Simulation summary

Crystal	Space group	Functional	Result	experimental value
SnGe₂O₅	P3̄, trigonal	PET-MAD, harmonic, on a structure that the potential relaxed and DFT didn't	minimum optical mode frequency at Γ from a machine-learning force field (MLFF, imaginary modes negative) 8 cm^-1; maximum phonon frequency at Γ from a machine-learned interatomic potential (no NAC) 752 cm^-1; phonon ω_min over cell-doubling q (ML potential, < 0 if imaginary) -4 cm^-1; maximum phonon frequency (machine-learning potential) 774 cm^-1	-
WAsO₄	C2/m, monoclinic	PET-MAD, harmonic, on a structure that the potential relaxed and DFT didn't	minimum optical mode frequency at Γ from a machine-learning force field (MLFF, imaginary modes negative) 45 cm^-1; maximum phonon frequency at Γ from a machine-learned interatomic potential (no NAC) 920 cm^-1; phonon ω_min over cell-doubling q (ML potential, < 0 if imaginary) 9 cm^-1; frequency of the most unstable phonon mode with a machine-learned interatomic potential (negative, or 0 if all modes are stable) 0 cm^-1; maximum phonon frequency (machine-learning potential) 993 cm^-1; MLIP-predicted mean phonon wavenumber 355 cm^-1	-
tellurium(IV) oxide	I4̄2d, tetragonal	a learned potential, harmonic, on a structure that the potential relaxed and DFT didn't	minimum optical mode frequency at Γ from a machine-learning force field (MLFF, imaginary modes negative) -53 cm^-1; maximum phonon frequency at Γ from a machine-learned interatomic potential (no NAC) 740 cm^-1; phonon ω_min over cell-doubling q (ML potential, < 0 if imaginary) -72 cm^-1; frequency of the most unstable phonon mode with a machine-learned interatomic potential (negative, or 0 if all modes are stable) -72 cm^-1; maximum phonon frequency (machine-learning potential) 799 cm^-1	TeO2 (alpha-TeO2 tetragonal, P41212): highest zone-centre phonon = 784 cm⁻¹ (single crystal, polarized Raman)
SnSe₂O₆	P3̄, trigonal	PET-MAD, harmonic, on a structure that the potential relaxed and DFT didn't	minimum optical mode frequency at Γ from a machine-learning force field (MLFF, imaginary modes negative) 96 cm^-1; maximum phonon frequency at Γ from a machine-learned interatomic potential (no NAC) 880 cm^-1; phonon ω_min over cell-doubling q (ML potential, < 0 if imaginary) 31 cm^-1; maximum phonon frequency (machine-learning potential) 884 cm^-1	-
SrSnC	Cmcm	PET-MAD, harmonic, on a structure that the potential relaxed and DFT didn't	minimum optical mode frequency at Γ from a machine-learning force field (MLFF, imaginary modes negative) 19 cm^-1; maximum phonon frequency at Γ from a machine-learned interatomic potential (no NAC) 1282 cm^-1; phonon ω_min over cell-doubling q (ML potential, < 0 if imaginary) 10 cm^-1; frequency of the most unstable phonon mode with a machine-learned interatomic potential (negative, or 0 if all modes are stable) 0 cm^-1; maximum phonon frequency (machine-learning potential) 1357 cm^-1; MLIP-predicted mean phonon wavenumber 337 cm^-1	-
HfSbSiSe6	C2/m	PET-MAD, harmonic, on a structure that the potential relaxed and DFT didn't	minimum optical mode frequency at Γ from a machine-learning force field (MLFF, imaginary modes negative) 17 cm^-1; maximum phonon frequency at Γ from a machine-learned interatomic potential (no NAC) 463 cm^-1; phonon ω_min over cell-doubling q (ML potential, < 0 if imaginary) 9 cm^-1; frequency of the most unstable phonon mode with a machine-learned interatomic potential (negative, or 0 if all modes are stable) 0 cm^-1; maximum phonon frequency (machine-learning potential) 463 cm^-1; MLIP-predicted mean phonon wavenumber 151 cm^-1	-
ScAuGeO₅	Pmma, orthorhombic	PET-MAD, harmonic, on a structure that the potential relaxed and DFT didn't	minimum optical mode frequency at Γ from a machine-learning force field (MLFF, imaginary modes negative) 28 cm^-1; maximum phonon frequency at Γ from a machine-learned interatomic potential (no NAC) 841 cm^-1; phonon ω_min over cell-doubling q (ML potential, < 0 if imaginary) 20 cm^-1; frequency of the most unstable phonon mode with a machine-learned interatomic potential (negative, or 0 if all modes are stable) 0 cm^-1; maximum phonon frequency (machine-learning potential) 841 cm^-1; MLIP-predicted mean phonon wavenumber 375 cm^-1	-
ZrScYO₅	P31m, trigonal	PET-MAD, harmonic, on a structure that the potential relaxed and DFT didn't	minimum optical mode frequency at Γ from a machine-learning force field (MLFF, imaginary modes negative) 112 cm^-1; maximum phonon frequency at Γ from a machine-learned interatomic potential (no NAC) 710 cm^-1; phonon ω_min over cell-doubling q (ML potential, < 0 if imaginary) 64 cm^-1; frequency of the most unstable phonon mode with a machine-learned interatomic potential (negative, or 0 if all modes are stable) 0 cm^-1; maximum phonon frequency (machine-learning potential) 729 cm^-1; MLIP-predicted mean phonon wavenumber 353 cm^-1	-
Sn₂Mo₃Ti	P3m1, trigonal	PET-MAD, harmonic, on a structure that the potential relaxed and DFT didn't	minimum optical mode frequency at Γ from a machine-learning force field (MLFF, imaginary modes negative) 6 cm^-1; maximum phonon frequency at Γ from a machine-learned interatomic potential (no NAC) 272 cm^-1; phonon ω_min over cell-doubling q (ML potential, < 0 if imaginary) 3 cm^-1; frequency of the most unstable phonon mode with a machine-learned interatomic potential (negative, or 0 if all modes are stable) 0 cm^-1; maximum phonon frequency (machine-learning potential) 292 cm^-1; MLIP-predicted mean phonon wavenumber 167 cm^-1	-
Ta₄B₃	Cmcm, orthorhombic	PET-MAD, harmonic, on a structure that the potential relaxed and DFT didn't	minimum optical mode frequency at Γ from a machine-learning force field (MLFF, imaginary modes negative) 116 cm^-1; maximum phonon frequency at Γ from a machine-learned interatomic potential (no NAC) 662 cm^-1; phonon ω_min over cell-doubling q (ML potential, < 0 if imaginary) 65 cm^-1; frequency of the most unstable phonon mode with a machine-learned interatomic potential (negative, or 0 if all modes are stable) 0 cm^-1; maximum phonon frequency (machine-learning potential) 679 cm^-1; MLIP-predicted mean phonon wavenumber 333 cm^-1	-
In₂SiO₃	Pnma, orthorhombic	PET-MAD, harmonic, on a structure that the potential relaxed and DFT didn't	minimum optical mode frequency at Γ from a machine-learning force field (MLFF, imaginary modes negative) 3 cm^-1; maximum phonon frequency at Γ from a machine-learned interatomic potential (no NAC) 1057 cm^-1; phonon ω_min over cell-doubling q (ML potential, < 0 if imaginary) -8 cm^-1; maximum phonon frequency (machine-learning potential) 1066 cm^-1	-
In₂AsN	P2₁, monoclinic	PET-MAD, harmonic, on a structure that the potential relaxed and DFT didn't	minimum optical mode frequency at Γ from a machine-learning force field (MLFF, imaginary modes negative) 17 cm^-1; maximum phonon frequency at Γ from a machine-learned interatomic potential (no NAC) 581 cm^-1; phonon ω_min over cell-doubling q (ML potential, < 0 if imaginary) 8 cm^-1; frequency of the most unstable phonon mode with a machine-learned interatomic potential (negative, or 0 if all modes are stable) 0 cm^-1; maximum phonon frequency (machine-learning potential) 601 cm^-1; MLIP-predicted mean phonon wavenumber 232 cm^-1	-
TiGa₂ZnO₆	Cm, monoclinic	PET-MAD, harmonic, on a structure that the potential relaxed and DFT didn't	minimum optical mode frequency at Γ from a machine-learning force field (MLFF, imaginary modes negative) -150 cm^-1; maximum phonon frequency at Γ from a machine-learned interatomic potential (no NAC) 779 cm^-1; phonon ω_min over cell-doubling q (ML potential, < 0 if imaginary) -150 cm^-1; frequency of the most unstable phonon mode with a machine-learned interatomic potential (negative, or 0 if all modes are stable) -150 cm^-1; maximum phonon frequency (machine-learning potential) 795 cm^-1	-
Zn3NiTe5	P3	PET-OMat, harmonic, on a structure that the potential relaxed and DFT didn't	minimum optical mode frequency at Γ from a machine-learning force field (MLFF, imaginary modes negative) 8 cm^-1; maximum phonon frequency at Γ from a machine-learned interatomic potential (no NAC) 239 cm^-1; phonon ω_min over cell-doubling q (ML potential, < 0 if imaginary) 4 cm^-1; frequency of the most unstable phonon mode with a machine-learned interatomic potential (negative, or 0 if all modes are stable) 0 cm^-1; maximum phonon frequency (machine-learning potential) 239 cm^-1; MLIP-predicted mean phonon wavenumber 118 cm^-1	-
Cu₅Te₂F	P3̄m1, trigonal	PET-MAD, harmonic, on a structure that the potential relaxed and DFT didn't	minimum optical mode frequency at Γ from a machine-learning force field (MLFF, imaginary modes negative) -66 cm^-1; maximum phonon frequency at Γ from a machine-learned interatomic potential (no NAC) 490 cm^-1; phonon ω_min over cell-doubling q (ML potential, < 0 if imaginary) -63 cm^-1; frequency of the most unstable phonon mode with a machine-learned interatomic potential (negative, or 0 if all modes are stable) -66 cm^-1; maximum phonon frequency (machine-learning potential) 494 cm^-1	-
ZnSrO	P4/nmm, tetragonal	PET-MAD, harmonic, on a structure that the potential relaxed and DFT didn't	minimum optical mode frequency at Γ from a machine-learning force field (MLFF, imaginary modes negative) 7 cm^-1; maximum phonon frequency at Γ from a machine-learned interatomic potential (no NAC) 462 cm^-1; phonon ω_min over cell-doubling q (ML potential, < 0 if imaginary) 3 cm^-1; frequency of the most unstable phonon mode with a machine-learned interatomic potential (negative, or 0 if all modes are stable) 0 cm^-1; maximum phonon frequency (machine-learning potential) 462 cm^-1; MLIP-predicted mean phonon wavenumber 183 cm^-1	-
GeSb₂Se₆	Cm, monoclinic	PET-MAD, harmonic, on a structure that the potential relaxed and DFT didn't	minimum optical mode frequency at Γ from a machine-learning force field (MLFF, imaginary modes negative) -38 cm^-1; maximum phonon frequency at Γ from a machine-learned interatomic potential (no NAC) 281 cm^-1; phonon ω_min over cell-doubling q (ML potential, < 0 if imaginary) -38 cm^-1; frequency of the most unstable phonon mode with a machine-learned interatomic potential (negative, or 0 if all modes are stable) -38 cm^-1; maximum phonon frequency (machine-learning potential) 283 cm^-1	-
Co2Au2Se5	P21/m	a learned potential, harmonic, on a structure that the potential relaxed and DFT didn't	minimum optical mode frequency at Γ from a machine-learning force field (MLFF, imaginary modes negative) 29 cm^-1; maximum phonon frequency at Γ from a machine-learned interatomic potential (no NAC) 337 cm^-1; phonon ω_min over cell-doubling q (ML potential, < 0 if imaginary) 13 cm^-1; frequency of the most unstable phonon mode with a machine-learned interatomic potential (negative, or 0 if all modes are stable) 0 cm^-1; maximum phonon frequency (machine-learning potential) 338 cm^-1; MLIP-predicted mean phonon wavenumber 177 cm^-1	-
Zn₄PF₅	P2, monoclinic	PET-MAD, harmonic, on a structure that the potential relaxed and DFT didn't	minimum optical mode frequency at Γ from a machine-learning force field (MLFF, imaginary modes negative) 24 cm^-1; maximum phonon frequency at Γ from a machine-learned interatomic potential (no NAC) 511 cm^-1; phonon ω_min over cell-doubling q (ML potential, < 0 if imaginary) 12 cm^-1; frequency of the most unstable phonon mode with a machine-learned interatomic potential (negative, or 0 if all modes are stable) 0 cm^-1; maximum phonon frequency (machine-learning potential) 515 cm^-1; MLIP-predicted mean phonon wavenumber 238 cm^-1	-
MoCu₂O₃	P2₁/m, monoclinic	PET-MAD, harmonic, on a structure that the potential relaxed and DFT didn't	minimum optical mode frequency at Γ from a machine-learning force field (MLFF, imaginary modes negative) -144 cm^-1; maximum phonon frequency at Γ from a machine-learned interatomic potential (no NAC) 983 cm^-1; phonon ω_min over cell-doubling q (ML potential, < 0 if imaginary) -144 cm^-1; frequency of the most unstable phonon mode with a machine-learned interatomic potential (negative, or 0 if all modes are stable) -144 cm^-1; maximum phonon frequency (machine-learning potential) 1020 cm^-1	-
GaNi₃P₃	Imm2, orthorhombic	a learned potential, harmonic, on a structure that the potential relaxed and DFT didn't	minimum optical mode frequency at Γ from a machine-learning force field (MLFF, imaginary modes negative) 13 cm^-1; maximum phonon frequency at Γ from a machine-learned interatomic potential (no NAC) 529 cm^-1; phonon ω_min over cell-doubling q (ML potential, < 0 if imaginary) 6 cm^-1; frequency of the most unstable phonon mode with a machine-learned interatomic potential (negative, or 0 if all modes are stable) 0 cm^-1; maximum phonon frequency (machine-learning potential) 529 cm^-1; MLIP-predicted mean phonon wavenumber 247 cm^-1	-
CrFeBa₂O₅	P6̄m2, hexagonal	PET-OMat, harmonic, on a structure that the potential relaxed and DFT didn't	minimum optical mode frequency at Γ from a machine-learning force field (MLFF, imaginary modes negative) -112 cm^-1; maximum phonon frequency at Γ from a machine-learned interatomic potential (no NAC) 844 cm^-1; phonon ω_min over cell-doubling q (ML potential, < 0 if imaginary) -117 cm^-1; frequency of the most unstable phonon mode with a machine-learned interatomic potential (negative, or 0 if all modes are stable) -117 cm^-1; maximum phonon frequency (machine-learning potential) 844 cm^-1	-
AuSiNS	Pccn	PET-MAD, harmonic, on a structure that the potential relaxed and DFT didn't	minimum optical mode frequency at Γ from a machine-learning force field (MLFF, imaginary modes negative) 11 cm^-1; maximum phonon frequency at Γ from a machine-learned interatomic potential (no NAC) 1064 cm^-1; phonon ω_min over cell-doubling q (ML potential, < 0 if imaginary) 8 cm^-1; frequency of the most unstable phonon mode with a machine-learned interatomic potential (negative, or 0 if all modes are stable) 0 cm^-1; maximum phonon frequency (machine-learning potential) 1086 cm^-1; MLIP-predicted mean phonon wavenumber 374 cm^-1	-
Pt₅Sr₃Ba	Cmcm, orthorhombic	PET-MAD, harmonic, on a structure that the potential relaxed and DFT didn't	minimum optical mode frequency at Γ from a machine-learning force field (MLFF, imaginary modes negative) 21 cm^-1; maximum phonon frequency at Γ from a machine-learned interatomic potential (no NAC) 165 cm^-1; phonon ω_min over cell-doubling q (ML potential, < 0 if imaginary) 12 cm^-1; frequency of the most unstable phonon mode with a machine-learned interatomic potential (negative, or 0 if all modes are stable) 0 cm^-1; maximum phonon frequency (machine-learning potential) 171 cm^-1; MLIP-predicted mean phonon wavenumber 97 cm^-1	-